As measured, PtMn (P4/mmm) has a volume of 14.66 Å³/atom (diffraction). CuAu-I-type PtMn was studied in HSE06, where its atomic volume equals 15.3 Å³ per atom.

intermetallic La2ScSn2 in Immm was studied in mBEEF, where its DOS within ~0.2 eV of EF equals 0.916 states/eV per atom.

In the lab, unstrained CaMoO4 (I41/a) shows a band gap of 4.76 eV (single crystal, optical absorption edge). Within MGGAC, scheelite-type CaMoO4 in I41/a (-1% biaxial strain in the (001) plane) is found to have a computed Eg^dir of 3.971 eV.

Na2ScGaS4 (sodium scandium gallium sulfide) in I-4 was studied in PET-OMAD-S (machine-learned potential), where its bulk modulus K equals 28 GPa.

Zn2GeSiAs4 in I-4 was studied in HSE06, where its computed bandgap equals 1.42 eV.

Sr2InO3Cl in P4/nmm was studied in r2SCAN, where its formation energy per atom equals -2.58 eV per atom.

In the lab, BaTe (Fm-3m) at ambient pressure shows a volume of 42.62 Å³/atom (diffraction). Within PBEsol, B2 BaTe (at a pressure of 6 GPa) is found to have an atomic volume of 31.8 Å³ per atom.

Within GW (G₀W₀@HSE06), BeZn3Se4 (beryllium zinc selenide) in Pm is found to have a computed bandgap of 3.47 eV.

KNaPb2Br6 (potassium sodium lead bromide) in R3 was studied in LDA, where its computed bandgap equals 2.57 eV.

Within HSE06, KCoTe2 (potassium cobalt telluride) in R3m (at the lattice parameters of KCoSe2) is found to have a lowest optical phonon frequency at Γ (imaginary shown as negative) of 140.2 cm^-1.

ScAl2Ga2N5 in R3m was studied in LDA, where its atomic volume equals 11.3 Å³ per atom.

Within LDA, As4Se3 in R-3m (at a pressure of 1.5 GPa) is found to have a lowest optical phonon frequency at Γ (imaginary shown as negative) of 51.84 cm^-1.

CsNaMg2P2 (cesium sodium magnesium phosphide) in P4mm was studied in LDA, where its CBM effective mass equals 0.18 mₑ.

Within LDA, intermetallic MnNi5 in Cmmm (remark: doubtful: it includes the strain energy of another functional's geometry) is found to have a formation energy per atom of -0.04 eV per atom.

intermetallic Ti3Zr3Au2 in R32 was studied in PBEsol (remark: without LO-TO splitting), where its ω_max(Γ) equals 279 cm^-1.

Within r2SCAN, Nb2TiSiC4 in P3m1 (remark: without LO-TO splitting) is found to have an ω_max(Γ) of 715 cm^-1.

intermetallic MgYPd2 in P4/mmm was studied in TM, where its computed bandgap equals 0.00 eV.

Within HSE06, LiScSn2O6 in R3 (-1.2% uniaxial strain along [0001]) is found to have a computed Eg^dir of 4.618 eV, an E_strain of 1.027 meV per atom and a uniaxial stress σ (positive in tension) of -2.408 GPa.

SrAgIn2Ge (strontium silver indium germanide) in I4mm was studied in rev-vdW-DF2, where its DOS within ~0.2 eV of EF equals 0.252 states/eV per atom.

MgGeN2 in I-42d was studied in PBEsol, where its bulk modulus K equals 157 GPa.

intermetallic RhAg4 in I4/m was studied in r2SCAN, where its atomic volume equals 16.5 Å³ per atom.

TlGa3Al2P6 (thallium gallium aluminum phosphide) in P3m1 was studied in MACE-MPA-0 (machine-learned potential), where its atomic volume equals 21.9 Å³ per atom.

CsRbCaCl4 (cesium rubidium calcium chloride) in I4mm ((001) biaxial strain, ε∥ = +2.4%, ε⊥ = 0) was studied in AM05, where its E_strain equals 4.761 meV per atom and its average in-plane normal stress (+ tensile, − compressive) equals 0.892 GPa.

antiperovskite Lu3AlC in Pm-3m was studied in PBEsol+SOC, where its DOS within ~0.2 eV of EF equals 0.227 states/eV per atom.